{"formula": "TlSiP", "sg": "No. 160", "xc": "DFT-r2SCAN", "remark": "doubtful: the gap is so narrow that the bands may be crossed or inverted", "theoretical E_g [eV]": 0.03}
{"formula": "WRu3N4", "sg": "No. 156", "case": "on the lattice of WMo3N4", "xc": "DFT-PBEsol", "theoretical E_g [eV]": 0.00}
{"formula": "beta-tellurium(VI) oxide", "case": "+2% uniaxial strain along [0001]", "xc": "DFT-HSE06", "theoretical E_g [eV]": 2.71, "measured": "unstrained TeO3 (VF3-type rhombohedral (phase I, beta-TeO3), R-3c): band gap = 3.25 eV (powder)"}
{"formula": "Zr2InC", "sg": "R3m", "xc": "HSEsol", "theoretical E_g [eV]": 0.00}
{"formula": "MgHfAg4", "sg": "Cmmm", "xc": "HSE03", "theoretical E_g [eV]": 0.00}
{"formula": "LaLuCu2O2S2", "sg": "No. 99", "xc": "DFT-HSE06", "theoretical E_g [eV]": 2.44}
{"formula": "LaNiO3", "sg": "No. 74", "xc": "DFT-r2SCAN", "theoretical E_g [eV]": 0.00, "measured": "LaNiO3 (R-3c): band gap = 0 eV (a metal, no gap)"}
{"formula": "WC-type zirconium monosulfide", "sg": "No. 187", "case": "+1% biaxial strain in the (10-10) plane", "xc": "DFT-PBEsol", "theoretical E_g [eV]": 0.00, "measured": "unstrained ZrS (NaCl type, Fm-3m): band gap = 0 eV (a metal, no gap)"}
{"formula": "InGaPSb", "sg": "Pm", "xc": "DFT-HSE06", "theoretical E_g [eV]": 0.44}
{"formula": "Pb3HgSeTe3", "sg": "No. 38", "xc": "DFT-HSE06", "theoretical E_g [eV]": 0.82}
{"formula": "lanthanum silver oxysulfide (LaAgOS)", "sg": "No. 129", "xc": "GW (G₀W₀@HSE06)", "theoretical E_g [eV]": 2.56}
{"formula": "Sr2Cu2MgO2S2", "sg": "No. 139", "xc": "HISS", "theoretical E_g [eV]": 3.49}
{"formula": "BaBO3", "sg": "No. 1", "xc": "GW (G₀W₀@HSE06)", "theoretical E_g [eV]": 6.34}
{"formula": "FeSi2", "sg": "Fm-3m", "xc": "GW (G₀W₀@PBEsol)", "theoretical E_g [eV]": 0.00, "measured": "FeSi2 (β, Cmce): band gap = 0.85 eV (direct, approximate)"}
{"formula": "Co9Al2Ga", "sg": "No. 71", "xc": "SOGGA", "theoretical E_g [eV]": 0.00}
{"formula": "In2GaBAs4", "sg": "No. 25", "xc": "DFT-r2SCAN", "theoretical E_g [eV]": 0.15}
{"formula": "Sr3CaS4", "sg": "No. 221", "xc": "DFT-HSE06", "theoretical E_g [eV]": 3.41}
{"formula": "moganite (silicon dioxide)", "sg": "No. 15", "case": "+1% biaxial strain in the (010) plane", "xc": "DFT-r2SCAN", "theoretical E_g [eV]": 6.51, "measured": "unstrained SiO2 (amorphous): band gap = 8.9 eV (approximate)"}
{"formula": "GaAlAsN", "sg": "No. 156", "xc": "HISS", "theoretical E_g [eV]": 0.00}
{"formula": "Li2BaSbP", "sg": "No. 107", "xc": "SOGGA11-X", "theoretical E_g [eV]": 2.00}
{"formula": "Pb2CdSnTe4", "sg": "No. 160", "xc": "DFT-HSE06", "theoretical E_g [eV]": 0.43}
{"formula": "Sc4In2YN7", "sg": "No. 160", "xc": "DFT-PBEsol", "theoretical E_g [eV]": 0.69}
{"formula": "1T-tin(IV) selenide", "case": "+4.5% shear strain between [11-20] and [1-100]", "xc": "DFT (LDA)", "theoretical E_g [eV]": 0.00, "measured": "SnSe2 (P-3m1): band gap = 1.0 eV (n-type)"}
{"formula": "MgZn3O4", "sg": "No. 160", "xc": "DFT-HSE06", "theoretical E_g [eV]": 2.81, "measured": "Mg0.25Zn0.75O (alloy, wurtzite, P63mc): band gap = 3.8 eV (film, 300 K, optical absorption)"}